First-principles data

cubic strontium titanate, -3% biaxial strain parallel to (001)
functional: WC
calculated direct band gap: 2.196 eV
experiment: unstrained SrTiO3 (Pm-3m): smallest direct gap 3.74 eV (photoelectrolysis quantum efficiency)

MgScLuGe2 (Cmmm)
functional: r²SCAN
remark: doubtful: it includes the strain energy of another functional's geometry
heat of formation: -0.78 eV per atom

Ni$_{3}$Co$_{3}$FeMn (P-4m2)
functional: GGA-PBEsol
density of electronic states g(E) within roughly 0.2 eV on either side of the Fermi level: 1.163 states/eV per atom
maximum local spin moment: 2.753 Bohr magnetons

AlB$_{2}$P$_{2}$Sb (P3m1), with the lattice vectors of AlB$_{2}$P$_{2}$As
functional: MACE-MPA-0 (machine-learned potential)
B$_{0}$: 175 GPa

ordered Ta$_{0.5}$Nb$_{0.5}$ (Cmmm)
functional: GGA-PBE
electronic density of states at the Fermi level N(E$_{F}$): 1.426 states/eV per atom
average Fermi velocity: 5.339 10⁵ m/s
Hill shear modulus: 51.98 GPa
modulus of elasticity (Hill average): 142.4 GPa
Poisson's ratio ν$_{H}$ in the Hill approximation: 0.370
longitudinal wave speed c$_{L}$ in a polycrystal: 4.495 km s⁻¹

Al$_{4}$Co$_{3}$ (Cm)
functional: GGA-PBE
remark: doubtful: it includes the strain energy of another functional's geometry
heat of formation: -0.33 eV per atom

NbVBa$_{2}$O$_{6}$ (P4/mmm), +1.5% [001] uniaxial strain, lateral dimensions fixed
functional: GGA-PBEsol
remark: doubtful: the differences between the cells may be largely numerical noise or rounding
density of electronic states g(E) within roughly 0.2 eV on either side of the Fermi level: 0.285 states/eV per atom

ordered PbSe$_{0.5}$Te$_{0.5}$ (R-3m)
functional: PBEsol0
calculated direct band gap: 1.530 eV
experiment: PbSe0.5Te0.5 (alloy, Fm-3m): band gap 0.3 eV (300 K, optical gap)

B27 iron monoboride, +2% biaxial strain parallel to (001)
functional: r²SCAN
net magnetization: 1.00 μ_B/atom
experiment: unstrained FeB (Pnma): saturation moment per atom 0.56 μB (extrapolated to 0 K)

rock salt niobium carbide, with the lattice vectors of NbN
functional: r²SCAN
B$_{0}$: 379 GPa
experiment: unstrained NbC (Fm-3m): bulk modulus 296 GPa

IrLaBa$_{2}$O$_{6}$ (Fm-3m)
functional: GGA-PBE
net magnetization: 0.20 μ_B/atom

alpha-GeTe (R3m)
functional: GW (G0W0 from PBE)
calculated VBM–CBM gap: 0.83 eV
experiment: optical gap 0.8 eV (crystalline, approximate absorption edge, probably Burstein-shifted above the true gap)

GeZrN$_{2}$ (R-3m)
functional: optB88-vdW
B$_{0}$: 154 GPa

NaSb (Fm-3m)
functional: r²SCAN
cell volume per atom: 30.2 Å^3/atom
experiment: NaSb (P21/c): volume 29.80 Å³/atom (diffraction)

HfTiO4 (Pmmm), +1.5% uniaxial strain along [010]
functional: rSCAN
cell volume per atom: 11.6 Å^3/atom

face-centered cubic iridium
functional: GGA-PBE
density of electronic states g(E) within roughly 0.2 eV on either side of the Fermi level: 0.950 states/eV per atom
average Fermi velocity: 7.654 10⁵ m/s
Hill shear modulus: 221.6 GPa
modulus of elasticity (Hill average): 548.7 GPa
elastic modulus C$_{11}$: 586.0 GPa
elastic modulus C$_{12}$: 230.6 GPa
experiment: shear modulus 209 GPa (fcc), Young's modulus 524 GPa (annealed), C11 580 GPa (single crystal, 300 K), C12 242 GPa (single crystal, 300 K)